Simulation summary

In experiments on undoped TiSrO3 (I4/mcm), the band gap is 3.2 eV (single crystal, 4.2 K, spectroscopic ellipsometry). RS-DDH predicts that oxygen-site silicon (4-fold site) in tetragonal TiSrO3 (1 in 24) has a calculated largest E_g near the Fermi energy of 1.794 eV, a calculated electronic gap between occupied and empty levels of 1.794 eV, a net spin magnetic moment per cell of 2 μB and a largest local spin magnetic moment μ_spin of 0.654 μB.
HISS gives aluminum-site gallium in AlIn4As4Sb [I-4m2, no. 119] (1 in 5) a calculated largest E_g near the Fermi energy of 0.749 eV and a calculated electronic gap between occupied and empty levels of 0.749 eV.
HSE06 predicts that a neutral magnesium antisite on the lead site (next to 2 S and 4 Se) in PbMgSSe [P2/m, no. 10] (32-atom cell) has a calculated largest E_g near the Fermi energy of 1.574 eV and a calculated electronic gap between occupied and empty levels of 1.574 eV.
HSE06 gives lead-site sodium (site 2 of 2) in Sn3Pb4Se7 [C2/m, no. 12] (1 in 12) a calculated largest E_g near the Fermi energy of 0.355 eV and a calculated electronic gap between occupied and empty levels of 0.000 eV.
HISS gives PdRb2Se2 [Immm, no. 71] a calculated largest E_g near the Fermi energy of 2.108 eV and a calculated electronic gap between occupied and empty levels of 2.108 eV.
HSE06 gives niobium-site iron in layered NbLiO2 (1 in 8) a calculated largest E_g near the Fermi energy of 0.286 eV, a calculated electronic gap between occupied and empty levels of 0.000 eV, a net spin magnetic moment per cell of 3 μB and a largest local spin magnetic moment μ_spin of 3.448 μB.
Experiment gives MoO3 (Pnma) a band gap of 2.9 eV. DD-PBE0 predicts that α-MoO3 has a calculated largest E_g near the Fermi energy of 3.596 eV and a calculated electronic gap between occupied and empty levels of 3.596 eV.
When undoped TeO2 (amorphous) is measured, the optical gap is 3.37 eV. evGW@r²SCAN predicts that tellurium-site nickel in TeO2 [P212121, no. 19] (12.5% Ni) has a calculated largest E_g near the Fermi energy of 4.040 eV and a calculated electronic gap between occupied and empty levels of 4.040 eV.
LDA gives tellurium-site arsenic (site 5 of 6) in a sheet of Bi2SbGaTe6 (1 in 12) (remark: doubtful: the cells may differ in a second way, such as a distortion that only some of them made, so their differences needn't come from the stated change) a calculated largest E_g near the Fermi energy of 0.455 eV.
HSE06+D3(BJ) predicts that WMo3Se5Te3 [Pm] has a calculated largest E_g near the Fermi energy of 0.941 eV and a calculated electronic gap between occupied and empty levels of 0.941 eV.
HSE06 predicts that a neutral Sb vacancy (4-fold site) in HfZr2Pt4Sb4 [I-42m] (33-atom cell) has a calculated largest E_g near the Fermi energy of 0.214 eV and a calculated electronic gap between occupied and empty levels of 0.000 eV.
In experiments on AlCuS2 (I-42d), the band gap is 3.49 eV (chalcopyrite, 300 K, direct, electroreflectance). optB88-vdW gives chalcopyrite AlCuS2 a calculated largest E_g near the Fermi energy of 1.855 eV and a calculated electronic gap between occupied and empty levels of 1.855 eV.